{"formula": "Mg2AgCd", "sg": "Fm-3m, no. 225", "case": "uniaxially strained by -2% along [111]", "xc": "PET-MAD-S 1.6 (machine-learned potential)", "atomic volume [Å3/atom]": 19}
{"formula": "CaTi4S8", "sg": "R-3m, no. 166", "case": "uniaxially strained by -1% along [11-20]", "xc": "PET-OMat-S (machine-learned potential)", "atomic volume [Å3/atom]": 21}
{"formula": "trigonal tellurium", "sg": "P3221, no. 154", "case": "uniaxially strained by +1.6% along [11-20]", "measured": "unstrained Te (P3221): volume 33.77 Å³/atom (diffraction)", "xc": "AM05", "atomic volume [Å3/atom]": 33}
{"formula": "SnGe", "sg": "P3m1, no. 156", "xc": "DFT (LDA)", "atomic volume [Å3/atom]": 22}
{"formula": "alpha-ferrous sulfate", "sg": "Cmcm, no. 63", "case": "uniaxially strained by -1.2% along [100]", "measured": "unstrained FeSO4 (Pnma): volume 11.81 Å³/atom (293 K, diffraction)", "xc": "DFT-PBE", "atomic volume [Å3/atom]": 12}
{"formula": "Nb3Mo3Al2", "sg": "Pmm2", "case": "-0.8% uniaxial strain along [100]", "xc": "PET-MAD-S 1.6 (machine-learned potential)", "atomic volume [Å3/atom]": 16}
{"formula": "perovskite KMgF3", "sg": "Pm-3m", "measured": "volume 12.70 Å³/atom (diffraction)", "xc": "PET-OMat-S (machine-learned potential)", "atomic volume [Å3/atom]": 13}
{"formula": "TaNb3Sb4", "sg": "Pmm2", "xc": "DFT-PBEsol", "atomic volume [Å3/atom]": 21}
{"formula": "Ga3PAs2", "sg": "P3m1, no. 156", "xc": "DFT-PBEsol", "atomic volume [Å3/atom]": 22}
{"formula": "GaB2N2P", "sg": "Amm2", "xc": "r2SCAN+rVV10", "atomic volume [Å3/atom]": 13}
{"formula": "CdZn2O3", "sg": "P3m1, no. 156", "xc": "SevenNet-0 (machine-learned potential)", "atomic volume [Å3/atom]": 14}
{"formula": "FeMnF4", "sg": "Cmmm, no. 65", "xc": "revPBE", "atomic volume [Å3/atom]": 13}
{"formula": "SrHgBi", "sg": "P63/mmc", "xc": "DFT-PBE", "atomic volume [Å3/atom]": 33}
{"formula": "TiTa2NbO8", "sg": "Immm, no. 71", "xc": "optB88-vdW", "atomic volume [Å3/atom]": 12}
{"formula": "SC16 GaAs", "sg": "Pa-3", "measured": "GaAs (F-43m): volume 22.59 Å³/atom (diffraction)", "xc": "RPBE", "atomic volume [Å3/atom]": 23}
{"formula": "Ta2W3", "sg": "Fmmm", "case": "-2% uniaxial strain along [100]", "xc": "PET-OMat-S (machine-learned potential)", "atomic volume [Å3/atom]": 17}